DFT results

Compound & Space group & System & Theory & Remark & Mean electron effective mass [m_e] & measured \\
\hline
monoclinic Sr₂GeS₃ & C2/c & on the lattice of Sr2SnS3 & r²SCAN & - & 0.77 & - \\
orthorhombic barium magnesium tetrafluoride & Cmcm & - & r²SCAN & - & 0.51 & - \\
wurtzite cadmium(II) telluride & - & +3.6% shear strain between [11-20] and [1-100] & HSE & - & 0.10 & unstrained CdTe (zincblende, F-43m): electron mass 0.11 m_e (300 K) \\
CdY₂S₄ thiospinel & - & - & GGA-PBEsol & - & 0.22 & - \\
triclinic Pb₃MgTeS₂Se & P1 & at 1 GPa & vdW-DF-cx & - & 0.26 & - \\
SrCa2Tl4O9 & R32 & - & rSCAN & - & 0.31 & - \\
wurtzite zinc telluride & P6₃mc & -2.4% biaxial strain in the (10-10) plane & TASK & - & 0.22 & unstrained ZnTe (F-43m): electron mass 0.13 m_e \\
Pb2SeS & P-4m2 & - & r²SCAN & - & 0.44 & - \\
Pb2SnTiO6 & Fm-3m & - & r²SCAN & - & 0.30 & - \\
triclinic GaAlZn₂Ag₂Se₆ & P1 & - & TASK & - & 0.19 & - \\
orthorhombic lead tetroxide & Pbam & at 6 GPa & HISS & - & 0.47 & - \\
monoclinic C₁₄H₈O₂ & P2₁/c & - & rVV10 & doubtful & 2.83 & - \\
Cs2ZnS2 & Ibam & on the lattice of Rb2ZnS2 & r²SCAN & - & 0.56 & - \\
SrCu2SiS4 & P-42c & at 1.5 GPa & r²SCAN & doubtful & 0.42 & - \\
Mg3NiO4 & Cmmm & - & HSE & doubtful & 1.76 & - \\
vacancy-ordered double perovskite caesium hexachloroplatinate & - & +0.8% uniaxial strain along [110] & WC & doubtful & 0.86 & - \\